Calculated properties

* Zn3CuRh2 [Cmmm]: revTPSS density of states within about 0.2 eV of the Fermi level 0.183 states/eV per atom
* Zr2VAl3 [R-3m], -2.4% uniaxial strain along [0001]: r²SCAN magnetic moment 0.20 μB/atom
* Hf4CN3 [Pmmm]: HSE06 formation energy -1.64 eV/atom
* AlIr3Ti2 [P4/mmm]: PET-OMat-S (machine-learned potential) volume 14.6 Å³/atom
* Al2InScN4 [P2/m]: TM (remark: doubtful) electron effective mass 0.56 m_e
* PtCoW [Imm2]: vdW-DF3-opt2 volume 13.7 Å³/atom
* Bi4As2Se3 [P-3m1], under uniaxial strain of -3% in the [1-100] direction, other dimensions fixed: rVV10 (remark: without LO-TO splitting) highest zone-center phonon 170 cm-1
* SnGe2O6 [Ima2], same cell size and shape as SnSi2O6: r²SCAN calculated smallest direct gap 3.204 eV
* CsCl3 [R-3m]: HSE06 volume 34.1 Å³/atom
* titanite-type CaGe2O5 [C2/c]: r²SCAN shortest distance from Ge to its first shell of neighbours 1.751 Å, longest distance from Ge to its first shell of neighbours 1.943 Å
* Nb2CuS6 [P-1]: HSE06 volume 21.9 Å³/atom
* AsNS2F6 [C2/m], at 1.5 GPa: r2SCAN+D3(BJ) (remark: without LO-TO splitting) highest zone-center phonon 1560 cm-1
* ScAcSeO6 [P312], same cell size and shape as AcScTeO6: HSE06 calculated smallest direct gap 3.725 eV
* CuZnPb4O6 [C2/m]: HSE06 magnetic moment 0.08 μB/atom
* TiAu2 [I4/mmm], +1.6% uniaxial strain along [100]: PBEsol (remark: without LO-TO splitting) highest zone-center phonon 228 cm-1
* AlRh2Ba2 [R-3m]: r2SCAN+SOC calculated band gap 0.00 eV
* Zr3Mg [I4/mmm], (001)-plane biaxial strain: +0.75%: PBEsol mean Fermi velocity 2.565 10⁵ m/s, energy relative to the unstrained cell 1.072 meV/atom, mean in-plane stress, positive in tension 1.089 GPa
* AlB2-type ZrB2 [P6/mmm], (10-10)-plane biaxial strain: -0.5%: SCAN volume 10.1 Å³/atom [lab value: unstrained ZrB2 (P6/mmm): volume 10.18 Å³/atom (diffraction)]
* Li2SnGeSe2S2 [Cm]: r²SCAN volume 23.2 Å³/atom
* AuPtLa2 [R-3m]: PET-OMat-S (machine-learned potential) (remark: without LO-TO splitting) highest zone-center phonon 123 cm-1
* SnZnBa2 [Fm-3m]: PBEsol+SOC (remark: without LO-TO splitting) highest zone-center phonon 101 cm-1
* MoNa2Br6 [R-3], -1.5% [11-20] uniaxial strain: PBEsol+DMFT largest lasting moment of a d shell in the paramagnet 1.929 μB, largest instantaneous moment of a d shell 2.366 μB, mass enhancement of the quasiparticles 3.261
* MgO2 [Pa-3], +1.5% [001] uniaxial strain: HSE06 calculated smallest direct gap 6.615 eV, energy relative to the unstrained cell 1.447 meV/atom, uniaxial stress, positive in tension 3.250 GPa [lab value: MgO2 (Pa-3): optical gap 4.41 eV (nanostructure, UV-Vis absorption)]
* AgAuSn [F-43m]: HSE06 density of states within about 0.2 eV of the Fermi level 0.327 states/eV per atom, mean Fermi velocity 12.77 10⁵ m/s
* CBiO3 [R-3m]: sX-LDA calculated band gap 2.07 eV
* Ni4CdSc [F-43m]: r²SCAN volume 13.2 Å³/atom
* In8AuNi3 [Pm-3m]: vdW-DF-cx density of states within about 0.4 eV of the Fermi level 0.445 states/eV per atom
* Li2PbGeCl6 [R3]: PBEsol calculated smallest direct gap 3.595 eV
* LiTiRuSb [F-43m]: PBEsol volume 14.9 Å³/atom
* Sn2NiRuNb2 [I-42d]: LDA (remark: doubtful: it includes the strain energy of another functional's geometry) formation energy -0.30 eV/atom
* Mo2Si [I4/mcm]: SevenNet-l3i5 (machine-learned potential) volume 14.6 Å³/atom
* Sr2CAs2ClBr [Cm], -1.5% [010] uniaxial strain: r2SCAN+rVV10 calculated band gap 1.43 eV